rhombohedral Pb3ZnSTe3 (space group R3m) by DFT (PBEsol) → calculated min. direct gap 1.031 eV
monoclinic LiC2O2 (space group C2/m) by OFR2 → calculated min. direct gap 2.518 eV
Mg2NiPdO6 (space group R3) by ωB97X → calculated min. direct gap 7.923 eV
monoclinic Ti3Si2GeN8 (space group Cm), at 10 GPa by evGW0@r2SCAN → calculated min. direct gap 2.308 eV
cubic AgBGe4N4 (space group P-43m) by rMGGAC → calculated min. direct gap 1.919 eV
GaAl5P4As2 (space group Cm) by rSCAN → calculated min. direct gap 1.915 eV
trigonal LaYGeN2O2 (space group P3m1) by DFT (PBEsol) → calculated min. direct gap 1.593 eV
tetragonal Rb3TcO4 (space group I-42m), +1% uniaxial strain along [100] by mBJ → calculated min. direct gap 1.801 eV
powellite (CaMoO4) by vdW-DF2 → calculated min. direct gap 3.162 eV; vs measured: band gap 4.5 eV (tetragonal scheelite, single crystal, optical absorption)
tetragonal TeSe2 (space group P41212) by PBEsol+D3+SOC → calculated min. direct gap 0.695 eV
orthorhombic YF3 (space group Pmmn) by DFT (r2SCAN) → calculated min. direct gap 7.682 eV
rhombohedral YGaB2O6 (space group R-3) by HSE12s → calculated min. direct gap 7.592 eV, harmonic mean of the directional hole effective masses 2.184 m₀